Simulation summary

At the HSE06 level, AgAsLi2S3Se (Cm, No. 8) shows a computed band-gap energy of 2.45 eV. At the HISS level, Ba3N2OZn(110) (P4/mmm, No. 123) (d_slab = 8.6 Å) shows an electron affinity of 1.30 eV. According to PBEsol, a neutral Pt-site vacancy (VPt) (site 1 of 5) in NiPt9Si5 (I-4m2, No. 119) (simulation box of 30 atoms) has a density of states N(E) averaged over approximately EF ± 0.4 eV of 0.336 states/eV per atom. At the HSE06 level, a neutral N-site vacancy (VN) (site 1 of 2) in As2Ga5N2P (Cm, No. 8) (vs. pure elements, 30 atoms/cell) (remark: doubtful: it includes the strain energy of another functional's geometry) shows a ΔEf of 1.17 eV. At the MACE-MPA-0 (machine-learned potential) level, a neutral Mn-site vacancy (VMn) in B2Mn2Y (I4/mmm, No. 139) (vs. pure elements, 25 atoms/cell) shows a ΔEf of 2.42 eV. At the optPBE-vdW level, a (100) thin film of N5Ta4 (approximately 14 Å thick, with O on the outermost N sites) shows a vacuum work function of 3.41 eV. According to PET-OMat-S (machine-learned potential), CSeY2 (R-3m, No. 166) has a volume of 20.2 Å3/atom. According to r2SCAN, a neutral Nb-site vacancy (v_Nb) in NbTiV (P4/nmm, No. 129) (vs. pure elements, 24 atoms/cell) has a ΔEf of 2.17 eV. According to PBEsol+U, BaO6SeSrZn (F-43m, No. 216) (remark: doubtful: the cell and its end members may not have kept one structure) has a mixing energy relative to Ba2ZnSeO6 and Sr2ZnSeO6 in the Fm-3m structure of 9.951 meV per atom. At the BEEF-vdW level, SnTi3 (Pm-3m, No. 221) shows a density of states N(E) averaged over approximately EF ± 0.4 eV of 1.542 states/eV per atom. At the HSE12 level, an O-on-S substitution (OS) (site 1 of 2) in BaCu2GeS4 (P3121, No. 152) (substitution level 1/36) shows a computed largest gap near EF of 2.837 eV and a computed HOMO-LUMO energy gap ΔEHL of 2.837 eV. Measurements on undoped BaCu2GeS4 (P3121) find a band gap of 2.49 eV (UV-vis diffuse reflectance). At the PET-OMAD-S+D3(BJ) (machine-learned potential) level, InSb3Se2Te4 (Pm, No. 6) shows a formation energy from the elements of -0.19 eV per atom.